Calculated properties

We ran rev-vdW-DF2 on WSeTe in No. 36 and found that its average volume per atom is 22.9 A^3/atom.
We ran DFT-PBEsol on InScN2 in No. 115 (+0.5% equibiaxial strain in (001)) and found that its length of lattice vector a is 3.517 angstrom, its c-axis length is 4.810 angstrom, its crystallographic density Dx is 5.240 g/cm^3, its ⟨dNN⟩ is 2.112 angstrom, its shortest In–neighbor distance in the first coordination shell is 2.169 angstrom and its longest center-to-vertex distance in the In coordination polyhedron is 2.169 angstrom.
When PbZnSiSe4 in No. 82 is calculated with r2SCAN+rVV10, the average volume per atom is 28.4 A^3/atom.
When Si2GeO6 in No. 21 is calculated with PBE+D3(BJ) (remark: doubtful), the harmonic mean of the directional hole effective masses is 3.056 mₑ.
When WMoSe4 in No. 51 (+2% (100) biaxial strain, out-of-plane dimension fixed) is calculated with GFN1-xTB (tight binding), the calculated band-gap energy is 1.14 eV. Experiment gives Mo0.5W0.5Se2 (monolayer, P63/mmc) an optical gap of 1.63 eV (monolayer, 12 K, photoluminescence).
When HfNi12Ga3 in No. 123 (+1% equibiaxial strain in (001)) is calculated with DFT (LDA), the average volume per atom is 11.1 A^3/atom.
We ran DFT-PBEsol on Mg2Zn3CdO6 in No. 8 and found that its length of lattice vector a is 12.05 angstrom, its unit cell dimension b is 3.302 angstrom, its c-axis length is 7.808 angstrom, its crystallographic density Dx is 5.007 g/cm^3, its ⟨dNN⟩ is 1.987 angstrom and its β angle of the conventional unit cell is 104.6 deg.
We ran DFT-PBEsol on Al3InN4 in I4/mmm (+1.2% uniaxial strain along [001]) (remark: doubtful) and found that its harmonic mean of the directional hole effective masses is 0.449 mₑ.
We ran DFT (LDA) on beta-Si3N4 (-1.2% equibiaxial strain in (0001)) and found that its total energy per atom referenced to zero strain is 5.628 meV per atom and its average in-plane stress (tensile positive) is -6.961 GPa.
When La3InB in Pm-3m (on the lattice of La3InC) is calculated with DFT-PBE, the bulk modulus K is 54 GPa.
When PdAuSn2 in No. 164 (-1.5% uniaxial strain parallel to [0001]) is calculated with DFT-PBE, the average strain perpendicular to the loading direction is 0.528 %.
We ran DFT-PBE on an isolated sheet of In2SeS (uniaxial strain of +4.8% parallel to the shortest primitive vector) (remark: doubtful) and found that its electron affinity χ is 4.81 eV.